DFT results

According to TASK, P at the S position (site 2 of 4) in ZrSn3S6Te2 (space group Cm, no. 8) (sublattice concentration 1/12) has a D(E) averaged from about 0.4 eV below to about 0.4 eV above E_F of 0.119 states/eV per atom.

At the GAM level, Pt at the Fe position (site 1 of 4) in Sc3Fe8Ga (space group Cm, no. 8) (sublattice concentration 1/24) shows a D(E) averaged from about 0.4 eV below to about 0.4 eV above E_F of 0.881 states/eV per atom, a degree of spin polarisation around E_F of -48.44 %, a total spin magnetic moment of the cell of 48.69 μB and a maximum local spin moment of 2.551 μB.

According to HSE06, Al27Cu2Ni16 (space group C2/m) (close pair) has a D(E) averaged from about 0.4 eV below to about 0.4 eV above E_F of 0.200 states/eV per atom.

At the HSE03 level, a neutral Sc-on-Ni antisite (site 2 of 2) in ScNi2Zn10 (space group P-1) (26-atom cell) shows a D(E) averaged from about 0.4 eV below to about 0.4 eV above E_F of 0.334 states/eV per atom.

At the HSEsol level, Cd substituting for Mg in Ca2MgZn3 (space group P63/mmc) (1 in 6) shows a D(E) averaged from about 0.4 eV below to about 0.4 eV above E_F of 0.427 states/eV per atom.

At the HISS level, a neutral Sr-on-Ba antisite (next to 4 Ba and 4 Sr) in Ba5Sr4 (space group I4/mmm) (27-atom cell) shows a D(E) averaged from about 0.4 eV below to about 0.4 eV above E_F of 1.268 states/eV per atom.

At the HSE06 level, Ir at the Co position (site 1 of 3) in RhCo7 (space group P-6m2, no. 187) (sublattice concentration 1/21) (remark: doubtful: the cell isn't fully relaxed) shows a D(E) averaged from about 0.4 eV below to about 0.4 eV above E_F of 0.350 states/eV per atom, a degree of spin polarisation around E_F of -44.06 %, a total spin magnetic moment of the cell of 44.41 μB and a maximum local spin moment of 2.237 μB.

At the HSE06 level, a neutral missing Pd atom (site 1 of 5) in CrPd14Te (space group P4/mmm, no. 123) (32-atom supercell) shows a D(E) averaged from about 0.4 eV below to about 0.4 eV above E_F of 0.604 states/eV per atom, a degree of spin polarisation around E_F of 45.21 % and a maximum local spin moment of 3.742 μB.

According to v2-sregTM, a neutral missing Nb atom in ordered Ta0.5Nb0.5FeB (space group Amm2, no. 38) (30-atom supercell) has a D(E) averaged from about 0.4 eV below to about 0.4 eV above E_F of 0.446 states/eV per atom, a degree of spin polarisation around E_F of -12.99 %, a total spin magnetic moment of the cell of 21.09 μB and a maximum local spin moment of 2.538 μB.

According to HSE06, Ca2Pt4Al3Si (space group P-4m2, no. 115) has a D(E) averaged from about 0.4 eV below to about 0.4 eV above E_F of 0.374 states/eV per atom.

According to SG4, Ir4Ni (space group C2/m, no. 12) has a D(E) averaged from about 0.4 eV below to about 0.4 eV above E_F of 1.164 states/eV per atom.

At the HSE03 level, neutral antisite Ru on the Cu sublattice (site 8 of 8) in RuNiCu8Al2 (space group P3m1, no. 156) (36-atom supercell) shows a D(E) averaged from about 0.4 eV below to about 0.4 eV above E_F of 0.386 states/eV per atom.

At the vdW-DF level, La5Pd5Zn2 (space group C2/m, no. 12) shows a D(E) averaged from about 0.4 eV below to about 0.4 eV above E_F of 0.692 states/eV per atom.

According to HISS, Pt3Cu2Al10 (space group I4/mmm) has a D(E) averaged from about 0.4 eV below to about 0.4 eV above E_F of 0.298 states/eV per atom.

At the PBEsol level, AuAg4Ga (space group Amm2) shows a D(E) averaged from about 0.4 eV below to about 0.4 eV above E_F of 0.270 states/eV per atom.

At the r²SCAN level, Hf4TiCN4 (space group I4/m, no. 87) shows a D(E) averaged from about 0.4 eV below to about 0.4 eV above E_F of 0.306 states/eV per atom.

According to GAM, Nb4GaC3 (space group P63/mmc) has a D(E) averaged from about 0.4 eV below to about 0.4 eV above E_F of 0.311 states/eV per atom.

According to PBEsol, Y4RuCu2Zn (space group R-3m, no. 166) has a D(E) averaged from about 0.4 eV below to about 0.4 eV above E_F of 0.679 states/eV per atom.

According to HSE06, a neutral O interstitial in MgAu6In (space group P-6m2) (24-atom cell) has a D(E) averaged from about 0.4 eV below to about 0.4 eV above E_F of 0.225 states/eV per atom.

According to r²SCAN, a neutral missing Co atom (site 4 of 4) in MnCo7 (space group P4/mmm, no. 123) (32-atom supercell) has a D(E) averaged from about 0.4 eV below to about 0.4 eV above E_F of 0.685 states/eV per atom, a degree of spin polarisation around E_F of -59.85 %, a total spin magnetic moment of the cell of 63.81 μB and a maximum local spin moment of 3.620 μB.

According to r²SCAN, UTi2O6 (space group C2/m) (remark: doubtful) has a D(E) averaged from about 0.4 eV below to about 0.4 eV above E_F of 0.390 states/eV per atom and a degree of spin polarisation around E_F of 67.79 %.

At the PBEsol level, neutral antisite Rh on the Pd sublattice in Fe4RhPd4 (space group I4/mmm, no. 139) (27-atom supercell) shows a D(E) averaged from about 0.4 eV below to about 0.4 eV above E_F of 1.046 states/eV per atom, a degree of spin polarisation around E_F of -36.99 %, a total spin magnetic moment of the cell of 40.39 μB and a maximum local spin moment of 2.986 μB.

According to HSE06, Hf2TiInC (space group P2/m, no. 10) has a D(E) averaged from about 0.4 eV below to about 0.4 eV above E_F of 0.502 states/eV per atom.

At the PBEsol level, Sr substituting for Y (site 3 of 3) in LaY5Sb6 (space group C2/m) (1 in 15) shows a D(E) averaged from about 0.4 eV below to about 0.4 eV above E_F of 0.224 states/eV per atom.

According to HISS, a neutral missing Zr atom in ZrAsS (space group C2/m, no. 12) (30-atom supercell) has a D(E) averaged from about 0.4 eV below to about 0.4 eV above E_F of 0.156 states/eV per atom.

According to LDA, CoPdAs6 (space group C2/m, no. 12) has a D(E) averaged from about 0.4 eV below to about 0.4 eV above E_F of 0.429 states/eV per atom.

At the r²SCAN level, ErCuSi (space group P63/mmc, no. 194) (remark: doubtful: the cells may be in different spin or electronic states, so their differences needn't come from the stated change) shows a D(E) averaged from about 0.4 eV below to about 0.4 eV above E_F of 1.449 states/eV per atom, a degree of spin polarisation around E_F of -76.78 % and a maximum local spin moment of 2.850 μB. Experiment gives it an ordered moment of 9.1 μB (for Er, neutron powder diffraction).

According to r²SCAN, Mo6PtGa (space group Pm-3, no. 200) has a D(E) averaged from about 0.4 eV below to about 0.4 eV above E_F of 0.655 states/eV per atom.

According to LDA, a neutral missing N atom (site 2 of 2) in In4N2PAs (space group P3m1, no. 156) (32-atom supercell) has a D(E) averaged from about 0.4 eV below to about 0.4 eV above E_F of 0.163 states/eV per atom.

At the SG4 level, PtZn (space group Pmmn) shows a D(E) averaged from about 0.4 eV below to about 0.4 eV above E_F of 0.331 states/eV per atom.

According to HISS, Ge at the Nb position in L12 NbRu3 (12.5% Ge doping) has a D(E) averaged from about 0.4 eV below to about 0.4 eV above E_F of 0.768 states/eV per atom.

According to PBEsol, neutral antisite As on the N sublattice (site 2 of 3) in Ga2NAs (space group Pm, no. 6) (24-atom supercell) has a D(E) averaged from about 0.4 eV below to about 0.4 eV above E_F of 0.098 states/eV per atom.